{"compound": "Cu2Te", "space_group": "I41/amd", "measured": "Cu2Te (phase not stated): band gap = 1.04 eV (300 K, indirect)", "method": "revPBE+D3", "calculated bandgap [eV]": 0.00}
{"compound": "PdAuAgIn", "space_group": "F4̄3m, #216", "system": "+1.5% biaxial strain in the (111) plane", "method": "DFT (LDA)", "calculated bandgap [eV]": 0.00}
{"compound": "ordered Ge₁.₅Si₁.₅N₄", "space_group": "Cc, #9", "method": "HSE06@PBE", "calculated bandgap [eV]": 4.70}
{"compound": "InAlN2", "space_group": "R-3m", "measured": "Al0.5In0.5N (alloy, wurtzite, P63mc): optical gap = 2.56 eV (film, sputtered on sapphire, degenerate n-type 10^20-10^21 cm-3, Burstein-Moss shifted)", "method": "GW (G0W0 from PBE)", "calculated bandgap [eV]": 2.59}
{"compound": "GaAlB2N4", "space_group": "Cm", "method": "GW (G0W0 from PBEsol)", "calculated bandgap [eV]": 5.45}
{"compound": "Ga2AlP2As", "space_group": "P3m1", "method": "PBE0@PBE", "calculated bandgap [eV]": 2.50}
{"compound": "zincblende MgTe", "measured": "band gap = 3.5 eV (quoted in the Experimental column of Table 1)", "method": "PBE0@PBE", "calculated bandgap [eV]": 3.78}
{"compound": "Tl6TeO6", "space_group": "R-3", "method": "HSE06@PBE", "calculated bandgap [eV]": 2.36}